Calculated properties

| Formula | Symmetry | Case | experimental value | Method | Remark | Volume [Å³ per atom] |
|---|---|---|---|---|---|---|
| Sc2Si | No. 164 | - | - | r²SCAN+D3(BJ) | - | 24.4 |
| Ta3Ru | No. 123 | - | - | DFT (LDA) | - | 16.2 |
| TiAl3 | No. 47 | - | - | DFT-PBEsol | - | 16.0 |
| WO2 | No. 225 | under 10 GPa pressure | WO2 (P21/c) at ambient pressure: volume = 11.09 Å³/atom (diffraction) | DFT-PBEsol | - | 9.5 |
| antiperovskite Cr3GaN | Pm-3m | - | - | MS0 | - | 11.0 |
| HfV2C2 | No. 71 | - | - | r²SCAN+D3(BJ) | - | 11.9 |
| Hf2GaP | No. 63 | - | - | DFT (r2SCAN) | - | 18.2 |
| TiZnGa2 | No. 12 | - | - | r²SCAN+D3(BJ)-ATM | - | 14.7 |
| MoWS4 | P-6m2 | - | - | GFN1-xTB (tight binding) | doubtful: it relaxed to a cell whose proportions differ from the given one's by over 8% | 17.3 |
| BaLaI5 | No. 15 | - | - | hybrid DFT (HSE06) | - | 40.8 |
| CoNiZn2 | No. 139 | - | - | MACE-MPA-0 (machine-learned potential) | - | 12.1 |
| ScO2 | No. 2 | - | - | DFT (r2SCAN) | - | 10.9 |
| BaSrCa4La2Ni2 | No. 139 | - | - | DFT (r2SCAN) | - | 36.8 |
| K2TiWN4 | No. 82 | - | - | r²SCAN-L | - | 17.4 |
| Rb2SnH6 | No. 225 | - | - | DFT (r2SCAN) | - | 17.3 |
| FeGeN2 | No. 194 | - | - | DFT (r2SCAN) | - | 10.2 |